Calculated properties

RhPt5 (C2/m, No. 12) by DFT-HSE06 (remark: without LO-TO splitting) => highest Γ-point phonon frequency 209 cm^-1
Ni3WB4 (Cm, No. 8) by DFT-HSE06 => formation energy -0.17 eV atom⁻¹
Sr2BiI (R-3m) by DFT-HSE06 => computed smallest direct gap 1.573 eV, hole effective mass (harmonic mean over directions) 0.415 m0
Nb4GeSiN2 (P-6m2) by PET-OMAD-S (machine-learned potential) => c44 153.2 GPa, Hill-averaged Poisson ratio 0.320, longitudinal wave speed cL in a polycrystal 6.327 km/s, aggregate shear-wave velocity VS 3.258 km/s, Debye characteristic temperature from elastic data 455.1 K
Be2PN3 (Cmc2_1, No. 36), ε_[001] = +1.5%, uniaxial by HISS => computed smallest direct gap 7.221 eV
Na2TlNbO4 (I-42m) by GAM => computed smallest direct gap 3.522 eV
HPbSeCl (C2/m, No. 12) by HSEsol => computed E_gap 2.35 eV
Ag2NaInBr4 (P2/m, No. 10) by DFT-PBEsol => computed E_gap 1.21 eV
InGaPAs (P222_1, No. 17) by DFT-PBEsol => volume per atom 23.9 Å³/atom
PtAu4 (I4/m, No. 87) by EAM (force field) => volume per atom 16.5 Å³/atom
rutile GeO2 by DFT-r2SCAN => low-frequency dielectric constant 12.9 [measured: static permittivity = 14.5 (single crystal, in the basal plane, infrared reflectance)]
K2PtF4 (P4/mmm, No. 123) by DFT-PBEsol => lowest Γ-point phonon frequency excluding acoustic modes (imaginary reported as negative) 78.11 cm^-1
Li2CdSnBr6 (R3) by DFT-PBEsol => lowest Γ-point phonon frequency excluding acoustic modes (imaginary reported as negative) 51.57 cm^-1
Ta2NbWRu2 (Cmmm, No. 65), +3% [001] uniaxial strain, lateral dimensions fixed by PET-OMAD-S (machine-learned potential) (remark: without LO-TO splitting) => highest Γ-point phonon frequency 215 cm^-1
HfSnTe3S (P-1, No. 2) by HSE06+D3(BJ) => computed E_gap 0.00 eV
Zn2MgAl2 (I4/mmm, No. 139) by DFT-HSE06 => formation energy -0.01 eV atom⁻¹
Ca2AgSb (Fm-3m, No. 225) by DFT-PBEsol => longitudinal wave speed cL in a polycrystal 4.060 km/s, aggregate shear-wave velocity VS 2.352 km/s, Debye characteristic temperature from elastic data 263.2 K
CdCN2 (R-3m, No. 166) by DFT-PBEsol (remark: doubtful: it relaxed to a cell whose proportions differ from the given one's by over 8%) => volume per atom 13.1 Å³/atom [measured: volume = 13.10 Å³/atom (diffraction)]
K2AgYI6 (R3, No. 146) by DFT-PBEsol => volume per atom 39.5 Å³/atom
GaAlNP (R3m), at 6 GPa by DFT-HSE06 => computed E_gap 0.00 eV
BaInP (P3m1, No. 156) by BLYP+D3 => volume per atom 32.4 Å³/atom
InAl2P2As (Imm2) by PET-OMat-S+D3(BJ) (machine-learned potential) => bulk modulus B 75 GPa
VNi (P2_1/m, No. 11), ε_[010] = +0.8%, uniaxial by SevenNet-l3i5 (machine-learned potential) => volume per atom 11.8 Å³/atom
BaZnO2 (Cmcm, No. 63), at p = 8 GPa by DFT-HSE06 (remark: doubtful: differences from other cells or methods may come from unequal k-meshes, smearings or other settings; without LO-TO splitting) => highest Γ-point phonon frequency 699 cm^-1